| Formula | Space group | System | measured | Method | Result |
|---|---|---|---|---|---|
| CaSnO3 | R-3 | - | volume = 13.29 Å³/atom (diffraction) | HSE06+D3 | atomic volume 13.0 Å^3/atom |
| stannite Cu2ZnSiTe4 | I-42m | (101) surface | - | r2SCAN | surface energy per unit area 0.42 J m-2 |
| Ti2Ge3Si | Amm2 | - | - | r2SCAN | formation energy -0.43 eV per atom |
| V3Ti4 | No. 166 | - | - | r2SCAN | bulk modulus B 112 GPa |
| alpha-VNaO3 | No. 15 | - | density = 2.91 g/cm³ (α, monoclinic, single crystal, directly measured) | r2SCAN | mass per unit volume 2.92 g/cm^3; formation energy with respect to competing phases -45 meV/atom; cohesive energy (E_coh) 5.36 eV per atom |
| InSc2C | No. 194 | - | - | r2SCAN+rVV10 | net magnetic moment μ 0.00 μB per atom |
| YCu4Zn | P-6m2 | - | - | r2SCAN | r2SCAN electron-phonon resistivity at 300 K in the lowest-resistivity direction 12.28 micro-ohm cm |
| SnCu2BaS4(0001) surface | No. 152 | - | - | r2SCAN+rVV10 | valence band maximum below the vacuum level 3.47 eV |